Simulation summary

| Compound | Symmetry | Case | Method | Remark | Energy of formation [eV per atom] | measured |
|---|---|---|---|---|---|---|
| Ag$_{2}$Au$_{2}$Sr | I4/mmm | - | vdW-DF3-opt2 | doubtful: it includes the strain energy of another functional's geometry | -0.4 | - |
| La$_{2}$Sb | I4/mmm | - | PET-MAD-S 1.6 (machine-learned potential) | - | -1.1 | formation enthalpy = -293.8 kJ/mol (300 K, direct-reaction isoperibol calorimetry) |
| InB$_{4}$N$_{4}$P | R3m | - | DFT (LDA) | doubtful: it includes the strain energy of another functional's geometry | -0.6 | - |
| AuAsTe | Pca2$_{1}$ | - | PET-MAD-S 1.6 (machine-learned potential) | doubtful: it includes the strain energy of another functional's geometry | 0.0 | - |
| Al$_{2}$Ga$_{2}$Mg | I4/mmm | - | PBEsol+D3(BJ) | doubtful: it includes the strain energy of another functional's geometry | 0.0 | - |
| CoAgCs$_{2}$Cl$_{6}$ | P-3m1 | - | DFT-PBEsol | - | -1.2 | - |
| Sc3Mo4 | I4/mmm | - | MACE-MPA-0 (machine-learned potential) | - | 0.0 | - |
| Zn$_{2}$Pd$_{3}$Ti | P4/mmm | - | BEEF-vdW | doubtful: it includes the strain energy of another functional's geometry | -0.5 | - |
| In$_{2}$AsBi | I-42d | - | DFT-HSE06 | doubtful: it includes the strain energy of another functional's geometry | -0.2 | - |
| AlGa$_{2}$AsSb$_{2}$ | C222 | - | DFT (LDA) | - | -0.2 | - |
| Ti2VS4Te2 | C2/m | - | rev-vdW-DF2 | - | -1.1 | - |
| Zn$_{4}$Ag$_{4}$Au$_{5}$ | I4/m | - | DFT-r2SCAN | - | -0.1 | - |
| BiMg$_{2}$PO$_{6}$ | Cmcm | - | WC | doubtful: it includes the strain energy of another functional's geometry | -2.3 | - |
| Ru2AlSi | P4/mmm | - | PET-OMAD-S (machine-learned potential) | - | -0.8 | - |
| NiPdCo$_{6}$ | P3m1 | - | r2SCAN+rVV10 | doubtful: it includes the strain energy of another functional's geometry | 0.0 | - |
| Co$_{5}$FeB$_{2}$ | P2$_{1}$ | - | PET-OMat-S (machine-learned potential) | - | -0.2 | - |
| HfFeNi4 | R3m | - | DFT-r2SCAN | - | -0.3 | - |
| Ta3Cr2Mn | Cmmm | - | DFT-PBEsol | - | -0.1 | - |
| Ca2LaTaO6 | C2/m | - | r2SCAN+D3(BJ)-ATM | - | -3.4 | - |
| Mn2FePt4Ni4 | Immm | - | SevenNet-0 (machine-learned potential) | doubtful: it relaxed to a cell whose proportions differ from the given one's by over 8% | -0.1 | - |
| RuNiGaAl | Pmmm | - | DFT-PBEsol | - | -0.6 | - |
| Tl$_{3}$PO$_{4}$ | P6$_{3}$ | - | DFT-PBEsol | - | -1.6 | - |
| GeSbSe$_{3}$ | R-3 | - | PET-OMat-S+D3(BJ) (machine-learned potential) | - | -0.2 | - |
| AlIn$_{2}$As$_{2}$Sb | I-4m2 | - | DFT-HSE06 | - | -0.4 | - |
| ordered GaTe$_{0.25}$Se$_{0.25}$S$_{0.5}$ | Pm | ultrathin sheet, layer count 1 | rVV10 | - | -0.5 | - |
| MnFeCo3PtNi2 | P2/m | - | DFT-PBEsol | doubtful: it relaxed to a cell whose proportions differ from the given one's by over 8% | 0.0 | - |
| UK$_{2}$F$_{6}$ | P-62m | - | SevenNet-0 (machine-learned potential) | - | -3.3 | - |
| In$_{2}$ScYN$_{4}$ | P2$_{1}$/m | - | r2SCAN+SOC | doubtful: it includes the strain energy of another functional's geometry | -1.0 | - |
| TaKO$_{3}$ | R-3 | - | MACE-MPA-0 (machine-learned potential) | - | -2.8 | TaKO3 (perovskite, Pm-3m): formation enthalpy = -2.919 eV/atom (powder, calorimetry) |
| NbHfLaN$_{3}$ | P2$_{1}$/m | - | DFT-PBEsol | - | -1.6 | - |
| AgMgBa | I4/mmm | - | r2SCAN+SOC | - | -0.2 | - |
| WZr$_{4}$Ge$_{3}$ | I4/mcm | - | PET-OMat-S (machine-learned potential) | - | -0.7 | - |